First-principles data

1. Co3Ir2Si5 in C2/m, +0.8% uniaxial strain along [100]: DFT-PBEsol density of states within about 0.2 eV of the Fermi level 0.516 states/eV per atom, energy relative to the unstrained cell 0.326 meV/atom, uniaxial stress, positive in tension 1.120 GPa
2. Zr2InN in P63/mmc, +1% uniaxial strain along [0001]: r2SCAN+SOC density of states within about 0.2 eV of the Fermi level 0.403 states/eV per atom, energy relative to the unstrained cell 0.946 meV/atom, uniaxial stress, positive in tension 1.728 GPa
3. tetragonal Sr<sub>2</sub>Pt<sub>3</sub>AuGa<sub>4</sub> intermetallic in P-4m2: LAK density of states within about 0.2 eV of the Fermi level 0.458 states/eV per atom
4. tetragonal Zr<sub>4</sub>Ni intermetallic in I4/mmm: DFT-PBEsol density of states within about 0.2 eV of the Fermi level 1.036 states/eV per atom
5. orthorhombic Mn<sub>2</sub>RuPd<sub>6</sub> intermetallic in Fmmm: DFT-r2SCAN (remark: doubtful) density of states within about 0.2 eV of the Fermi level 0.807 states/eV per atom, spin polarisation near the Fermi level 34.56 %, largest spin moment on one atom 3.897 μB
6. tetragonal WCuNi<sub>6</sub> intermetallic in P4/mmm: HSEsol density of states within about 0.2 eV of the Fermi level 0.384 states/eV per atom
7. B20-type MnGe, +2% (111) biaxial strain: DFT (LDA) density of states within about 0.2 eV of the Fermi level 0.438 states/eV per atom, spin polarisation near the Fermi level -28.80 %, largest spin moment on one atom 2.306 μB [experiment: unstrained MnGe (B20, P213): ordered moment = 1.81 μB (for Mn, neutron powder diffraction)]
8. CoNi2Ge in P4/mmm, on the lattice of CoNi2Sn: DFT-PBEsol density of states within about 0.2 eV of the Fermi level 1.039 states/eV per atom, mean Fermi velocity 1.415 10⁵ m/s, spin polarisation near the Fermi level -72.49 %, largest spin moment on one atom 0.840 μB
9. hexagonal molybdenum nitride MoN in P6<sub>3</sub>/mmc, under +1.5% shear between [0001] and [11-20]: HSE12 density of states within about 0.2 eV of the Fermi level 0.247 states/eV per atom, energy relative to the unstrained cell 1.953 meV/atom, shear stress 4.242 GPa
10. trigonal Ni<sub>2</sub>CoCuSn<sub>4</sub> intermetallic in P-3m1: DFT-HSE06 density of states within about 0.2 eV of the Fermi level 0.415 states/eV per atom
11. Sr2HfNiO6 in P4/mmm, -1.5% biaxial strain in the (110) plane: DFT (LDA) (remark: doubtful: the average over energy may be far from the value at the Fermi level itself, and can even change the other way) density of states within about 0.2 eV of the Fermi level 0.994 states/eV per atom
12. tetragonal Ir<sub>5</sub>InAl<sub>4</sub> intermetallic in P4/mmm: DFT (LDA) density of states within about 0.2 eV of the Fermi level 0.238 states/eV per atom